DFT results

formula; symmetry; case; theory; remark; result; experiment
Hf3CoGe2(100) surface; Pnma; 10.5 Å thin film; r2SCAN+rVV10; -; E_surf 2.07 J/m²; -
rutile tin dioxide(101) surface; -; 13.3 Å thin film; r2SCAN+SOC; doubtful: it includes the strain energy of another functional's geometry; E_surf 1.74 J/m²; -
Pd3CuAgSb; Pm; -; optB88-vdW; -; calculated VBM–CBM gap 0.00 eV; -
MoAl5; P6_322; ruthenium-for-aluminum substitution (Ru_Al) (site 2 of 3), 1-in-40 replacement; HSE06; -; energy of substitution 0.17 eV; -
Sc2TiNbGe2; P-4m2; -; PBEsol; -; volume 18.2 Å^3/atom; -
Ni3Cu; Imm2; -; LDA; -; "mean density of states in a window of roughly ±0.2 eV centred on E_F 1.326 states/eV per atom; avg. Fermi velocity v_F 2.090 10⁵ m/s; DOS spin polarization near E_F -72.08 %; largest single-site spin moment (m_max) 0.523 μB"; -
Al2SiS; I-42d; -; HSE06; -; formation energy per atom -0.43 eV atom⁻¹; -
Ir7Al; Fm-3m; -; r2SCAN; -; lattice constant a 7.669 Å; -
La2Zr2GeO9; C2/m; phosphorus-for-oxygen substitution (P_O) (site 3 of 7), 1-in-18 replacement; HSE06; -; "lattice constant a 17.62 Å; b 6.125 Å; unit-cell parameter c 8.399 Å; average nearest-neighbor distance at the doped site 2.212 Å; ΔV/V (per-atom volumes) 5.907 %"; -
SrAg3Ga2(100) surface; C2/m; 14.8 Å thin film; r2SCAN; -; mean density of states in a window of roughly ±0.2 eV centred on E_F 0.387 states/eV per atom; -
ordered Mo1.5W0.5Ru5Cu; Imm2; -; HSE06; -; formation energy per atom 0.01 eV atom⁻¹; -
BeAg2SiTe3Se; P1; -; PBEsol; -; "Poisson's ratio from the Hill-averaged bulk and shear moduli 0.335; polycrystalline longitudinal elastic wave velocity v_l 3.800 km/s; transverse acoustic velocity v_T in polycrystalline form 1.893 km/s; Debye temperature Θ_D from the average sound velocity 214.1 K"; -
Co3CuAl4; P2/m; -; MACE-MPA-0 (machine-learned potential); -; volume 12.2 Å^3/atom; -
Ga6NSb3As2; Pm; -; PET-OMAD-S (machine-learned potential); -; volume 23.3 Å^3/atom; -
aluminum selenide (Al2Se3); -; (110)-oriented film, ~7 Å thick; PBEsol; -; "lattice constant a 5.570 Å; b 12.15 Å; mean nearest-neighbour distance 2.326 Å; thickness t measured between outermost atomic centres 6.316 Å"; -
Pb5S2I6; C2/m; sheet, 2 layers; HSE12s; -; E_vac − E_CBM 3.83 eV; -
BaPd6Si4; P-6m2; neutral Pd vacancy (11-fold site), 33-atom cell; PBEsol; -; mean density of states in a window of roughly ±0.4 eV centred on E_F 0.425 states/eV per atom; -
Ti6GaN; R-3; (11-20) surface, 11.5 Å film; mBEEF; -; work function 3.72 eV; -
reidite (zirconium silicate); -; lithium-for-silicon substitution (Li_Si), 1-in-4 replacement; HSE06; -; "calculated widest band gap in the vicinity of the Fermi level 3.455 eV; calculated ε(lowest unoccupied) − ε(highest occupied) 0.328 eV; total spin moment per cell 3 μB; largest single-site spin moment (m_max) 0.660 μB"; undoped ZrSiO4 (I41/amd): band gap 7.1 eV (estimate from synchrotron-excited luminescence spectra)
In4Al3As4Sb3; R3m; neutral Al vacancy (next to 1 As and 3 Sb), 42-atom cell; r2SCAN+D3(BJ)-ATM; doubtful; "total spin moment per cell 0.114 μB; largest single-site spin moment (m_max) 0.197 μB"; -
MnCoGe(10-10) surface; P6_3/mmc; 10.4 Å thin film; HSE06; doubtful: it includes the strain energy of another functional's geometry; E_surf 1.40 J/m²; -
MgBe3Ge4P8; C2; -; HSE06; -; calculated VBM–CBM gap 1.76 eV; -
AuGaSe2; P42/m; P substituting for Se, 1 in 16; PBEsol+SOC; -; "total spin moment per cell 0.990 μB; largest single-site spin moment (m_max) 0.265 μB; magnitude of the largest atomic orbital magnetic moment 0.052 μB"; -
WCo2Ni; I4/mmm; -; PET-OMat-S (machine-learned potential); -; bulk modulus K 251 GPa; -